{"formula": "C4Hf3Ta", "sg": "P4/mmm", "xc": "PBEsol", "bulk modulus K [GPa]": 272}
{"formula": "Bi3SbTe6", "case": "2D sheet, strained +0.8% along both in-plane axes", "xc": "r2SCAN", "average nearest-neighbor distance [Å]": 3.069, "thickness between the outermost atoms [Å]": 7.460, "minimum first-shell distance around Bi [Å]": 3.042, "largest Bi–ligand distance in the first coordination shell [Å]": 3.309}
{"formula": "Na9Ga4", "sg": "Cmcm", "case": "at 3 GPa", "xc": "PBEsol", "calculated energy gap [eV]": 0.00}
{"formula": "CdSe", "sg": "P3221", "xc": "PET-MAD-S 1.6+D3(BJ) (machine-learned potential)", "mean atomic volume [Å³/atom]": 24.7, "experiment": "CdSe (P63mc): volume 28.05 Å³/atom (diffraction)"}
{"formula": "BiCoS3", "sg": "P4mm", "case": "uniaxial strain ε = -1% along [001]", "xc": "LDA", "mean atomic volume [Å³/atom]": 18.8}
{"formula": "S10Sn4W", "sg": "P-3m1", "xc": "rVV10", "electronic DOS in a window of about ±0.4 eV centered on the Fermi energy [states/eV per atom]": 0.192}
{"formula": "NiSi2", "sg": "Fm-3m", "xc": "r2SCAN", "electronic DOS in a window of about ±0.2 eV centered on the Fermi energy [states/eV per atom]": 0.273, "mean Fermi velocity ⟨vF⟩ [10⁵ m/s]": 6.666}
{"formula": "In2NSb", "sg": "Pmn2_1", "xc": "rSCAN", "calculated energy gap [eV]": 0.00}
{"formula": "GeSi3", "sg": "P3m1", "case": "under biaxial strain of -1% in the (10-10) plane", "xc": "LDA", "remark": "without LO-TO splitting", "maximum zone-center phonon frequency (no LO-TO splitting) [1/cm]": 503, "experiment": "Si0.75Ge0.25 (diamond-type random alloy, Fd-3m): highest zone-centre phonon 502 cm⁻¹ (film, 300 K, Raman scattering)"}
{"formula": "monoclinic indium germanate", "case": "uniaxial strain ε = -1% along [010]", "xc": "rev-vdW-DF2", "conduction-band effective mass [m_0]": 0.23}
{"formula": "GeSb2SeTe3", "sg": "Cm", "xc": "rev-vdW-DF2", "lattice parameter a [Å]": 27.28, "cell length b [Å]": 4.216, "length of lattice vector c [Å]": 7.296, "mass per unit volume [g/cc]": 6.177, "average nearest-neighbor distance [Å]": 2.904, "conventional unit-cell parameter β [degrees]": 94.62}
{"formula": "Pt6GeSi2", "sg": "P-6", "case": "at 9 GPa", "xc": "TPSS", "electronic DOS in a window of about ±0.2 eV centered on the Fermi energy [states/eV per atom]": 0.211}
{"formula": "NiCl2", "sg": "Fm-3m", "case": "at 3 GPa", "xc": "rev-vdW-DF2", "mass per unit volume [g/cc]": 4.070, "average nearest-neighbor distance [Å]": 2.580, "closest interatomic contact involving nickel [Å]": 2.580, "experiment": "NiCl2 (R-3m) at ambient pressure: density 3.55 g/cm³"}
{"formula": "CeGa2O6Pb", "sg": "R32", "case": "at the lattice parameters of CePbAl2O6", "xc": "PBE", "calculated Eg (direct) [eV]": 0.443}
{"formula": "MoS4W", "case": "2D sheet", "xc": "PBEsol", "ionization energy [eV]": 5.86}
{"formula": "Co2FeMnNi4", "sg": "P-4m2", "xc": "PET-OMat-S (machine-learned potential)", "elastic tensor component C44 [GPa]": 136.8}
{"formula": "Se5Te3W4", "sg": "P3m1", "case": "under biaxial strain of -3.6% in the (0001) plane", "xc": "LDA", "calculated Eg (direct) [eV]": 0.933}
{"formula": "BrIP2Pb2Sn2", "case": "2D sheet", "xc": "LDA", "remark": "doubtful", "ionization energy [eV]": 5.31}
{"formula": "Al2Ga3N7Y2", "sg": "R3m", "xc": "PBEsol", "hole effective mass mh* harmonically averaged over directions [m_0]": 0.682}
{"formula": "rock-salt europium(II) sulfide", "xc": "PBE", "mean Fermi velocity ⟨vF⟩ [10⁵ m/s]": 1.458, "largest on-site spin moment [μB]": 6.564}
{"formula": "B8CrMn", "sg": "P2/m", "xc": "WC", "electronic DOS in a window of about ±0.2 eV centered on the Fermi energy [states/eV per atom]": 0.208, "spin polarization near the Fermi level [%]": 33.42, "largest on-site spin moment [μB]": 0.549}
{"formula": "half-Heusler BiDyPt", "xc": "PET-OMat-S (machine-learned potential)", "mean atomic volume [Å³/atom]": 25.5}
{"formula": "simple cubic antimony", "xc": "LDA (VWN)", "mean Fermi velocity ⟨vF⟩ [10⁵ m/s]": 16.15}
{"formula": "CaO6PbTi2", "sg": "P4/mmm", "case": "at a pressure of 3 GPa", "xc": "PBE", "lattice parameter a [Å]": 3.902, "length of lattice vector c [Å]": 7.815, "mass per unit volume [g/cc]": 6.127, "average nearest-neighbor distance [Å]": 2.100, "minimum first-shell distance around O [Å]": 1.912, "largest O–ligand distance in the first coordination shell [Å]": 1.995}